| Crystal | Space group | Case | Functional | Remark | Result | experimental value |
|---|---|---|---|---|---|---|
| VFeBr6 | - | sheet | DFT-PBEsol | not the ground state | workfunction 5.74 eV | - |
| gamma-Si3N4 | Fd-3m | - | HSE06@PBE | - | computed band gap Eg 4.76 eV | band gap = 4.8 eV (cubic spinel, powder, soft X-ray absorption and emission spectroscopy) |
| molybdenum oxide (MoO3) | Cmcm | - | rev-vdW-DF2 | - | volume 12.7 Å3/atom | MoO3 (Pnma): volume = 12.69 Å³/atom (diffraction) |
| intermetallic BaAlSn | P-6m2 | - | rSCAN | doubtful: it includes the strain energy of another functional's geometry | heat of formation -0.55 eV atom⁻¹ | - |